Simulation summary

Measurements on BaFeF4 (Cmc21) find a volume of 15.33 Å³/atom (diffraction). When BaFeF4 in Cmc21 is calculated with RPBE, the volume is 17 Å³/atom.
When monoclinic Li2ZrO3 is calculated with BLYP, the volume is 11 Å³/atom.
When YAu (Pm-3m) is measured, the volume is 22.54 Å³/atom (diffraction). When CsCl-type YAu is calculated with DFT (PBE), the volume is 23 Å³/atom.
When hexagonal BiTeCl in P6_3mc is calculated with hybrid DFT (HSE06), the volume is 36 Å³/atom.
Experimentally, Nb3Sn (Pm-3n) has a volume of 18.64 Å³/atom (diffraction). We ran r2SCAN, at 300 K with vibrations on cubic Nb3Sn and found that its volume is 19 Å³/atom.
When rhombohedral CsGeBr3 in R3m is calculated with DFT (PBEsol), the volume is 34 Å³/atom.
When HoB2 (P6/mmm) is measured, the volume is 11.85 Å³/atom (diffraction). When AlB2-type HoB2 is calculated with rev-vdW-DF2, the volume is 12 Å³/atom.
As measured, Pt2Si (I4/mmm) has a volume of 15.49 Å³/atom (diffraction). We ran PBE0 on Pt2Si in I4/mmm and found that its volume is 15 Å³/atom.
Experimentally, AlO(OH) (Pnma) has a volume of 7.37 Å³/atom (diffraction). When diaspore (AlO(OH)) in Pnma is calculated with vdW-DF2, the volume is 8 Å³/atom.
Experiment gives Sc2Co (I4/mcm) a volume of 19.04 Å³/atom (diffraction). When Sc2Co in I4/mcm is calculated with r2SCAN+D4, the volume is 19 Å³/atom.
Experimentally, MgSiP2 (I-42d) has a volume of 20.65 Å³/atom (diffraction). When chalcopyrite MgSiP2 is calculated with r2SCAN+rVV10, the volume is 21 Å³/atom.
Experimentally, Tc (P63/mmc) has a volume of 14.30 Å³/atom (diffraction). When hexagonal close-packed Tc is calculated with BEEF-vdW, the volume is 15 Å³/atom.
Measurements on LaB4 (P4/mbm) find a volume of 11.21 Å³/atom (diffraction). We ran hybrid DFT (HSE06) on tetragonal LaB4 in P4/mbm and found that its volume is 11 Å³/atom.
Measurements on Sr3Cu2Sc2O5S2 (I4/mmm) find a volume of 15.42 Å³/atom (diffraction). We ran DFT (PBE) on tetragonal Sr3Cu2Sc2O5S2 in I4/mmm and found that its volume is 16 Å³/atom.
In experiments on RhSe2 (Pa-3), the volume is 17.84 Å³/atom (diffraction). We ran optB86b-vdW on pyrite-type RhSe2 and found that its volume is 18 Å³/atom.
In the lab, YbCd6 (I23) shows a volume of 22.76 Å³/atom (diffraction). We ran revPBE+D3 on YbCd6 in I23 and found that its volume is 22 Å³/atom.
When L21 Ru2MnGe is calculated with DFT (PBEsol), the volume is 13 Å³/atom.
When double perovskite Ca2AlTaO6 is calculated with hybrid DFT (HSE06), the volume is 11 Å³/atom.
Measurements on SmScO3 (Pnma) find a volume of 12.70 Å³/atom (diffraction). We ran HSEsol on orthorhombic perovskite SmScO3 and found that its volume is 12 Å³/atom.
In experiments on Ni4B3 (Pnma), the volume is 8.36 Å³/atom (diffraction). When orthorhombic Ni4B3 is calculated with DFT (PBEsol), the volume is 8 Å³/atom.
Experiment gives TaNi3 (Pmmn) a volume of 12.34 Å³/atom (diffraction). We ran DFT-LDA on monoclinic TaNi3 and found that its volume is 12 Å³/atom.
Measurements on KBH4 (P42/nmc) find a volume of 12.01 Å³/atom (diffraction). When KBH4 in P42/nmc is calculated with rev-vdW-DF2, the volume is 12 Å³/atom.
Experimentally, Y3Ga5O12 (Ia-3d) has a volume of 11.55 Å³/atom (diffraction). When YGG (Y3Ga5O12) is calculated with HSEsol, the volume is 11 Å³/atom.
Experimentally, CuAlSe2 (I-42d) has a volume of 21.54 Å³/atom (diffraction). When chalcopyrite CuAlSe2 in I-42d is calculated with rev-vdW-DF2, the volume is 22 Å³/atom.